We ran r2SCAN-L on Zn3Se2Te (P3m1) and found that its harmonic mean of the directional hole effective masses is 0.312 m0. We ran GGA-PBEsol on CaIrMnSi2 (I-4m2) and found that its lowest zone-centre optic mode frequency (negative when imaginary) is 157.5 cm-1. We ran r²SCAN on TaNO (C2/m, #12) and found that its static dielectric constant is 34.4. We ran HSE on wurtzite ZnTe (P63mc) (at 1 GPa) and found that its theoretical smallest direct gap is 2.357 eV. In the lab, ZnTe (P63mc) shows a band gap of 2.3 eV (nanostructure, micro-photoluminescence of single nanowires at room temperature). When stibnite (Sb2S3) (Pnma) is calculated with r2SCAN+D3(BJ), the mean atomic volume is 24.6 Å³/atom. Experiment gives it a volume of 24.41 Å³/atom (diffraction). When MnAs4 (P-1, #2) is calculated with GGA-PBEsol, the theoretical E_gap is 0.00 eV. When BiN2F5 (Immm) (+1.2% shear strain between [010] and [100]) is calculated with r2SCAN+D3(BJ), the mean nearest-neighbour distance is 1.767 Å, the minimum first-shell distance around F is 1.963 Å and the longest center-to-vertex distance in the F coordination polyhedron is 2.139 Å. When InGa2Al2P5 (Imm2, #44) is calculated with GGA-PBEsol, the polycrystalline longitudinal sound velocity is 6.244 km/s, the isotropic aggregate V_S is 3.525 km/s and the Θ_D (elastic) is 421.8 K. When NaSrIrH6 (P3m1) is calculated with RPA@r2SCAN, the ΔH_f is -0.48 eV atom⁻¹. When SrBeSi2As4 (I-4, #82) is calculated with r²SCAN (remark: doubtful: the gap is so narrow that the bands may be inverted), the harmonic mean of the directional hole effective masses is 0.221 m0. We ran PET-OMat-S (machine-learned potential) on PdPtNi8 (P4/m, #83) and found that its G_Hill is 78.35 GPa, its E_Hill is 207.5 GPa, its maximum phonon frequency at Γ (simulation cell) is 262.4 cm-1, its energy relative to the composition-weighted average of PtNi4 and PdNi4 in their I4/m forms is 0.318 meV per atom, its isotropic Poisson ratio (VRH) is 0.324 and its polycrystalline longitudinal sound velocity is 5.268 km/s. We ran GGA-PBEsol on w-BN (P63mc) (-1% biaxial strain in the (11-20) plane) and found that its lowest zone-centre optic mode frequency (negative when imaginary) is 468.4 cm-1, its isotropic average of the lattice thermal conductivity tensor at 300 K is 782.5 W/(m·K), its κ_L perpendicular to c at 300 K is 799.9 W/(m·K), its κ_L along the c axis at 300 K is 747.7 W/(m·K) and its average lattice thermal conductivity of the isotopically pure crystal at 300 K is 1435 W/(m·K). As measured, unstrained BN (hexagonal) has a thermal conductivity of 3.9 W/(cm K) (polycrystal, in the basal plane, 298 K, compression-annealed pyrolytic, 2.18 g/cm3, 2 deg mosaic spread, steady-state heat flow). As measured, unstrained BN (hexagonal, P63/mmc) has a thermal conductivity of 1.7 W/(m K) (polycrystal, along c, 298 K, pyrolytic BN, textured). As measured, unstrained BN (phase not stated) has a thermal conductivity of 60 W/(m K) (ceramic, 298 to 373 K). When InGa5PBi5 (Pmm2) is calculated with PET-OMat-S (machine-learned potential), the mean atomic volume is 32.4 Å³/atom. We ran r²SCAN on NaLi2YP2 (P-3m1, #164) (on the lattice of NaLi2AcP2) and found that its mean nearest-neighbour distance is 2.723 Å and its average Y-site bond length (6 nearest neighbors) is 3.017 Å. We ran MACE-MPA-0 (machine-learned potential) on NbMn4Pb (F-43m, #216) (remark: without LO-TO splitting) and found that its ω_max(Γ) is 192 cm-1. We ran r2SCAN+D4 on Na4Be4AsP3 (I4mm) (at 3 GPa) and found that its lowest zone-centre optic mode frequency (negative when imaginary) is 147.2 cm-1, its one-third of the trace of the high-frequency dielectric tensor is 6.807 and its isotropically averaged refractive index n(λ → ∞) is 2.609. We ran HSE06+D3(BJ) on Cd4Sb3AsBr4 (Cm, #8) and found that its electron effective mass m* is 0.19 m0. When Cu2InAlSe3S (P1, #1) is calculated with GGA-PBEsol, the polycrystalline longitudinal sound velocity is 4.565 km/s, the isotropic aggregate V_S is 2.284 km/s and the Θ_D (elastic) is 273.2 K. We ran HSE on ScInN2 (P3m1, #156) (-1.5% uniaxial strain along [1-100]) and found that its theoretical smallest direct gap is 2.394 eV. We ran rVV10+SOC on BaPb2Te3 (P-3m1, #164) and found that its ΔH_f is -0.79 eV atom⁻¹. We ran GGA-PBEsol on Ba2Sb2O2Te3 (C2/m, #12) and found that its bulk modulus B_0 is 34 GPa. We ran GGA-PBEsol on Cs4H2ClBr (P2/m, #10) (at 6 GPa) (remark: doubtful: it relaxed to a cell whose proportions differ from the given one's by over 8%; without LO-TO splitting) and found that its ω_max(Γ) is 859 cm-1. We ran GGA-PBEsol on AgPdSn (R-3m, #166) (remark: without LO-TO splitting) and found that its ω_max(Γ) is 214 cm-1. When BaSr2NiO4 (C2/c, #15) (at 2.5 GPa) is calculated with r²SCAN, the maximum site-projected spin moment is 1.363 μ_B. When ZrTiSb2 (R-3m, #166) is calculated with r2SCAN+SOC, the ΔH_f is -0.54 eV atom⁻¹. We ran HSE on BaLa2Ga3 (P4/mmm, #123) and found that its D(E) averaged from about 0.2 eV below to about 0.2 eV above E_F is 0.501 states/eV per atom, its G_Hill is 25.60 GPa, its E_Hill is 63.97 GPa, its elastic stiffness c11 is 61.63 GPa, its elastic stiffness c12 is 35.77 GPa and its elastic stiffness c13 is 29.86 GPa. When Ta2Pt (I4/mmm, #139) is calculated with RPA@r2SCAN, the ΔH_f is -0.44 eV atom⁻¹. We ran rev-vdW-DF2 on PtTe (R-3m, #166) and found that its lowest zone-centre optic mode frequency (negative when imaginary) is 88.28 cm-1. When Hf2TiSe6 (R-3) is calculated with vdW-DF3-opt1 (remark: doubtful: it includes the strain energy of another functional's geometry), the ΔH_f is -1.31 eV atom⁻¹. When ZrAu5Sb (P4/mmm, #123) is calculated with HSE, the bulk modulus B_0 is 106 GPa. When Sn2AsS (R-3m, #166) (-2.4% uniaxial strain along [11-20]) is calculated with r²SCAN, the mean atomic volume is 23.7 Å³/atom. When TiMo2Si2C5 (R3m, #160) (+2% biaxial strain in the (0001) plane) is calculated with r²SCAN, the lattice parameter along the a axis is 3.232 Å, the c-axis length is 40.14 Å, the volumetric mass density is 4.885 g cm⁻³, the mean nearest-neighbour distance is 1.951 Å, the minimum first-shell distance around Ti is 1.990 Å and the longest center-to-vertex distance in the Ti coordination polyhedron is 2.108 Å.